formula; space group; case; theory; remark; result; experiment
2H-tungsten disulfide; P6_3/mmc; uniaxial strain ε = +3% along [11-20]; rev-vdW-DF2; -; volume 18.3 Å3/atom; unstrained WS2 (P63/mmc): volume = 17.68 Å³/atom (diffraction)
CV2; P-3m1; +2.4% uniaxial strain along [11-20]; GFN1-xTB (tight binding); -; softest optical mode frequency at q = 0 (negative if unstable) 144.8 cm^-1; -
Cd2Be2S3Se; Amm2; at 10 GPa; CAM-B3LYP; -; theoretical lowest direct band-gap energy E_dir 5.585 eV; -
Cd2Zn4Se4STe; P1; -; r²SCAN+D3(BJ)-ATM; -; "one-third of the trace of the high-frequency dielectric tensor 6.429; isotropically averaged refractive index n(λ → ∞) 2.535"; -
AlGeTe3; P-31m; -; SCAN; doubtful; electron band mass 0.28 mₑ; -
ordered Hf0.5Ti0.5N; P-3m1; -; LDA (VWN); -; DOS near E_F (about ±0.2 eV) 0.336 states/eV per atom; -
Zn2SnSiAs4; I-42m; -; HSE06; -; softest optical mode frequency at q = 0 (negative if unstable) 71.71 cm^-1; -
TiCu2Zn; F-43m; -; PBEsol; -; theoretical bandgap energy 0.00 eV; -